Calculated properties

At the WC level, ordered Hf0.5Zr0.25Ti0.25N (P3m1) shows a mean density of states in a window of roughly ±0.2 eV centred on E_F of 0.290 states/eV per atom.
At the DFT (PBEsol) level, LaCu (Pnma) shows a B_0 of 55 GPa.
According to DFT (r2SCAN), YZnSbO (P4/nmm) has a volume per atom of 19.5 Å3/atom.
At the DFT (PBEsol) level, ScLa2 (C2/c) shows a heat of formation of 0.07 eV/atom.
According to DFT (r2SCAN), Zr3MoRu2Si3 (Amm2) has a volume per atom of 16.1 Å3/atom.
At the DFT (PBEsol) level, TiTaPdAl3 (Amm2) shows a B_0 of 149 GPa.
According to DFT (r2SCAN), ordered In0.125Al0.875N (P3m1) (remark: without LO-TO splitting) has a highest-frequency Γ mode without LO–TO splitting of 881 cm⁻¹.
At the GW (G0W0@r²SCAN) level, ordered AlTe0.5Se0.5 (R3m) (on the lattice of Ga2TeSe) shows a theoretical bandgap energy of 1.80 eV.
According to DFT-LDA, BaAu2AgZn2 (C2/m) has a mean density of states in a window of roughly ±0.4 eV centred on E_F of 0.367 states/eV per atom.
At the PET-OMAD-S (machine-learned potential) level, Ru2PtAl3 (Cmmm) (at 4.5 GPa) shows a volume per atom of 13.1 Å3/atom.
At the HSE06+D3 level, AlCl3 (R-3) (at 4.5 GPa) shows a volume per atom of 19.6 Å3/atom. Experiment gives AlCl3 (C2/m) at ambient pressure a volume of 22.09 Å³/atom (diffraction).
According to MACE-MPA-0 (machine-learned potential), MgTlO6I (P312) (at 8 GPa) has a volume per atom of 12.0 Å3/atom.